First-principles data

formula, symmetry, case, observed, theory, calculated band gap [eV]
K3In2Br5, I4/mmm, "(110) surface, 6.5 Å film", -, HSE06, 3.61
(10-10) MgCuSb surface, "P63mc, no. 186", 15.0 Å thin film, -, MS0, 0.00
(10-10) PtNi3 surface, "R-3m, no. 166", 4.5 Å thin film, -, HSE06, 0.00
(11-20) Zr2N2S surface, "P-3m1, no. 164", 5.4 Å thin film, "Zr2N2S (P63/mmc): optical gap 2.9 eV (film, nanostructure, 99 nm, ellipsometry)", HSE03, 1.50
(110) Au4Ag7Sb surface, "C2/m, no. 12", 11.2 Å thin film, -, LDA, 0.00
Ga2NP, Cm, -, -, HSE06, 0.58
(100) Mg2Pd5Al surface, "Pbam, no. 55", 10.8 Å thin film, -, vdW-DF2, 0.00
Pd8CuIn2, -, "(100) film, approximately 13 Å thick, indexed in the ordered unit cell, with Ga on the outermost In sites", -, HSE06, 0.00
Zr5NiZn4, "P4/mmm, no. 123", -, -, BEEF-vdW, 0.00
TiO2-II, Pbcn, -, "TiO2 (Pbcn): band gap 3.18 eV (powder, nanostructure, valence-loss EELS and UV-VIS diffuse reflectance)", DSH, 4.84
Mg2VI6, "C2/m, no. 12", -, -, rVV10, 1.32
fergusonite LuNbO4, "C2/c, no. 15", -, -, PBEsol, 3.52